DFT results

According to LAK, the (100) facet of ordered Ge₀.₅Si₀.₅O₂ in C2 (4.2 Å film) has an ionization potential of 8.56 eV.

According to MACE-MPA-0 (machine-learned potential), Mg3ZnSi4O12 in C2 has a volume of 11.4 Å³ per atom.

According to PBE+D3(BJ), a neutral Mo vacancy (next to 6 Se) in W2Mo2Se7Te in P3m1 (36-atom cell) (remark: doubtful: the moment doesn't fit the electron count, so bands are partly filled on this k-mesh) has a net spin moment of the cell of 0.716 μB and a largest spin moment on one atom of 0.085 μB.

According to HSE06@PBE, a sheet of Janus SnSSe in P3m1 (2 layers) (remark: doubtful) has an electron affinity of 5.37 eV.

According to r²SCAN+D4, Au₃Cu in Pm3̄m has a mean Fermi velocity of 8.980 10⁵ m/s.

At the AM05 level, SrMgInAg in I4/mmm shows a theoretical band gap of 0.00 eV.

At the DFT (PBEsol) level, a Sb_Pb center in L12 Pt₃Pb (1 in 8) shows a substitution energy of -0.31 eV.

At the DFT (PBEsol) level, Y substituting for Th in ThTc2Si2 in I4/mmm (under +1.6% of biaxial strain in the (001) plane (on the ordered crystal's own axes), 1 in 5) shows a substitution energy of 0.37 eV.

According to r²SCAN+rVV10, the (001) facet of TiAl₂ in I4₁/amd (18.2 Å film) has a theoretical band gap of 0.00 eV.

According to DFT-LDA, ordered W₀.₅Mo₀.₅Se₀.₅Te₁.₅ in P3m1 has a theoretical widest gap near the Fermi level of 0.587 eV and a theoretical gap between filled and empty levels of 0.587 eV.

At the DFT (PBEsol) level, a Si_Sn[0] center (site 2 of 4) in SnSi₂ in P3m1 (36-atom cell) shows a density of states within about 0.4 eV of the Fermi level of 0.098 states/eV per atom.

According to DFT (PBEsol), diamond cubic tin has a volume of 37.0 Å³ per atom. When it is measured, the volume is 34.19 Å³/atom (diffraction).

According to PBE+D3, the (11-20) surface of InGaPAs in P3m1 (4.1 Å film) has a theoretical band gap of 1.89 eV.

At the DFT (PBE) level, the (112̄0) facet of MoSiC₂ in R3m (4.7 Å film) shows a surface energy of 1.80 J/m².

According to DFT-LDA, Fe2P-type Pt₂Ge has a density of states within about 0.4 eV of the Fermi level of 0.228 states/eV per atom.

At the DFT (PBEsol) level, a Sb_Sn center in a sheet of TiSnSe₄ (16.7% Sb) shows a density of states within about 0.4 eV of the Fermi level of 0.282 states/eV per atom.